{"compound": "Cs2KCrCl6", "space_group": "Fm-3m", "method": "r2SCAN+U+rVV10", "largest local moment [Bohr magnetons]": 2.73, "volume magnetization μ0M [T]": 0.00, "energy by which FM order is favored over the best competing order [meV per magnetic atom]": -1}
{"compound": "ZrSnS₄", "space_group": "P3̄m1, No. 164", "method": "r2SCAN+rVV10", "formation energy [eV per atom]": -1.16}
{"compound": "Cs₃CeF₆", "space_group": "Fm3̄m, No. 225", "expt.": "volume = 24.48 Å³/atom (diffraction)", "method": "DFT (r2SCAN)", "cell volume per atom [Å^3/atom]": 26.3}
{"compound": "Li₅Cr₂H₁₃", "space_group": "C2/m, No. 12", "method": "DFT (r2SCAN)", "formation energy [eV per atom]": -0.23}
{"compound": "BeFeAlO₄", "space_group": "Imma, No. 74", "method": "r2SCAN+U", "incompressibility [GPa]": 206}
{"compound": "AgSnF8", "space_group": "C2/m", "method": "DFT (r2SCAN)", "formation energy [eV per atom]": -1.73}
{"compound": "Ti₂B₂C", "space_group": "R3̄m, No. 166", "system": "compare: mixture", "method": "RPBE against the same mixture", "ΔE_RPBE vs. competing-phase mixture [meV/atom]": 4}
{"compound": "Ir3Si", "space_group": "P4/mbm", "expt.": "Ir3Si (I4/mcm): formation enthalpy = -36.7 kcal/mol (298 K)", "method": "DFT (r2SCAN)", "formation energy [eV per atom]": -0.39}
{"compound": "CsCl-type RhIn", "space_group": "Pm-3m", "method": "DFT-PBE", "formation energy [eV per atom]": -0.39}
{"compound": "V₂FeBe₃", "space_group": "P6₃/mmc, No. 194", "method": "DFT (r2SCAN)", "modulus of rigidity [GPa]": 111.2, "Young's modulus [GPa]": 265}
{"compound": "YNiBC", "space_group": "P4/nmm, No. 129", "method": "r2SCAN+rVV10", "formation energy [eV per atom]": -0.62}
{"compound": "UAsN", "space_group": "P4/nmm, No. 129", "method": "DFT (r2SCAN)", "remark": "the magnetic order is undecided", "magnetization M [μB per atom]": 0.60}
{"compound": "Ge2AsTe", "space_group": "R-3m", "method": "hybrid DFT (HSE06)", "theoretical band gap [eV]": 0.00}
{"compound": "Nb₅C₄S", "space_group": "R3m, No. 160", "method": "DFT-PBE", "cell volume per atom [Å^3/atom]": 13.4}
{"compound": "CsCuO", "space_group": "Cmcm, No. 63", "method": "DFT-PBE", "density ρ [g/cc]": 4.30, "formation energy with respect to competing phases [meV/atom]": -64, "cohesive energy (E_coh) [eV per atom]": 3.42}
{"compound": "KAgSb₂O₆", "space_group": "C2/m, No. 12", "method": "a learned potential, on a structure that the potential relaxed and DFT didn't", "MLIP-relaxed volume (no DFT relaxation) [Å^3/atom]": 16.28, "ΔEf with both energy and relaxation from an ML potential instead of DFT [eV per atom]": -1.450, "MLP-predicted formation energy with respect to competing phases for a structure relaxed by the MLP only, without DFT [meV/atom]": 102}
{"compound": "Sr4AuN2I", "space_group": "R-3m", "method": "DFT (r2SCAN)", "magnetization M [μB per atom]": 0.00}
{"compound": "LiOCN (lithium cyanate)", "space_group": "R3m, No. 160", "method": "r2SCAN+rVV10", "magnetization M [μB per atom]": 0.00}
{"compound": "BaMg₄SiP₂", "space_group": "P4/mmm, No. 123", "method": "DFT (r2SCAN)", "density ρ [g/cc]": 2.92, "formation energy with respect to competing phases [meV/atom]": 38, "cohesive energy (E_coh) [eV per atom]": 3.29}
{"compound": "Eu₂Bi₂S₅", "space_group": "P3̄m1, No. 164", "method": "r2SCAN+D3", "magnetization M [μB per atom]": 1.55}
{"compound": "Pt₅Ga₃", "space_group": "Cmmm, No. 65", "method": "DFT (r2SCAN)", "incompressibility [GPa]": 212}
{"compound": "Tl₄V₂O₇ (thallium pyrovanadate)", "space_group": "P3̄m1, No. 164", "expt.": "volume = 18.17 Å³/atom (293 K, diffraction)", "method": "r2SCAN+U", "cell volume per atom [Å^3/atom]": 18.3}
{"compound": "BaFeO2(OH)", "space_group": "Ima2", "method": "r2SCAN+rVV10", "magnetization M [μB per atom]": 0.00}
{"compound": "NaClF₂", "space_group": "R3̄m, No. 166", "method": "DFT-PBE", "density ρ [g/cc]": 2.22, "cohesive energy (E_coh) [eV per atom]": 2.83}